Th2MgB10 in Pbam, orthorhombic, treated as non-magnetic by r2SCAN meta-GGA => formation energy from the elements -0.46 eV atom⁻¹
MnSiB in P21/m, monoclinic, (1 0 1) face by r2SCAN meta-GGA => specific surface energy 2.25 J/m^2
SrRh12B6 in R-3m by r2SCAN meta-GGA => density 9.58 g/cm^3, energy relative to competing phases 15 meV atom⁻¹, cohesive energy per atom 5.87 eV atom⁻¹, D(EF) 0.77 per eV per atom
MoO(PO4) in Cc by r2SCAN+U => shear modulus 45 GPa, Young's modulus (Y) 111 GPa
L21 Co2FeGa, (3 3 1) face by r2SCAN meta-GGA => specific surface energy 2.45 J/m^2
BaMnSnS4 in Fdd2 by r2SCAN+rVV10 => largest atomic magnetic moment 4.18 μB, magnetization 0.00 T, energy of the lowest non-ferromagnetic order relative to the ferromagnetic state -8 meV per magnetic atom
tetragonal silver indium selenide by the RPA on a second structure type (on r2SCAN's orbitals) => RPA relative energy of the α-NaFeO2-type phase 56 meV atom⁻¹, magnitude of the RPA total-energy difference relative to the α-NaFeO2-type phase 56 meV atom⁻¹
GaTi3N2 in P63/mmc, hexagonal by r2SCAN meta-GGA => shear modulus 127 GPa, Young's modulus (Y) 314 GPa
HfZr3C2 in P-3m1, trigonal by r2SCAN meta-GGA => largest atomic magnetic moment 0.06 μB, magnetization 0.00 T, unsigned degree of spin polarisation at EF 0.00 %, energy of the lowest non-ferromagnetic order relative to the ferromagnetic state -5 meV per magnetic atom
PdSn in Pm-3m by the RPA on formation and cohesion (on r2SCAN's orbitals) => cohesive energy in the random-phase approximation 3.85 eV atom⁻¹
Er2Co2Al in Immm, orthorhombic by r2SCAN meta-GGA => shear modulus 35 GPa, Young's modulus (Y) 92 GPa
zinc-blende GeSi in F-43m, cubic by r2SCAN meta-GGA => mean atomic volume 21.3 Å³ per atom
KNi2S2 in I4/mmm, tetragonal, (1 0 2) face by r2SCAN meta-GGA => vacuum work function 3.57 eV
Ca2Ni6P5 in I4/mmm, tetragonal by r2SCAN meta-GGA => formation energy from the elements -0.82 eV atom⁻¹
TiIrO4 in Cmmm, orthorhombic by r2SCAN meta-GGA => mean atomic volume 10.6 Å³ per atom
KCu2NbS4 in Ama2, light: 520, lifetime: 1, gap: HSE06, bands: semilocal, shift: -0.53 by HSE06, with r2SCAN's spin-orbit correction and a shift set by hand (remark: with an input set by hand) => calculated cell absorber Eg 2.15 eV
Ti6PtIn in Pm-3, cubic by r2SCAN meta-GGA (remark: the magnetic order is undecided) => largest atomic magnetic moment 0.31 μB, magnetization 0.00 T, unsigned degree of spin polarisation at EF 0.00 %, energy of the lowest non-ferromagnetic order relative to the ferromagnetic state -3 meV per magnetic atom
orthorhombic CaNbO3 by DFT (PBEsol) => formation energy from the elements -2.90 eV atom⁻¹
Cd5TeS4 in P3m1, trigonal by HSE06 hybrid DFT => calculated Eg^dir 0.56 eV [expt.: CdS0.8Te0.2 (alloy, wurtzite, P63mc): optical gap 2.0 eV (film, direct allowed transition, optical transmission)]
double perovskite cesium sodium yttrium fluoride by r2SCAN+rVV10 => formation energy from the elements -3.65 eV atom⁻¹
Ba2Ag2VF12 in P-1 by r2SCAN+U => total magnetic moment per atom 0.00 Bohr magnetons per atom
struvite-(K) (KMgPO4·6H2O) by r2SCAN+rVV10 => mean atomic volume 9.2 Å³ per atom [expt.: volume 9.47 Å³/atom (diffraction)]
Ho(TeO3)Cl in Pnma, orthorhombic by r2SCAN+rVV10 => mean atomic volume 18.8 Å³ per atom [expt.: volume 19.18 Å³/atom (diffraction)]
MgO in Pm-3m by diffusion Monte Carlo on cohesion (with LDA's fixed nodes) => diffusion Monte Carlo cohesive energy 4.33 eV atom⁻¹ [expt.: MgO (Fm-3m): cohesive energy 1000 kJ/mol (not a direct heat of vaporisation)]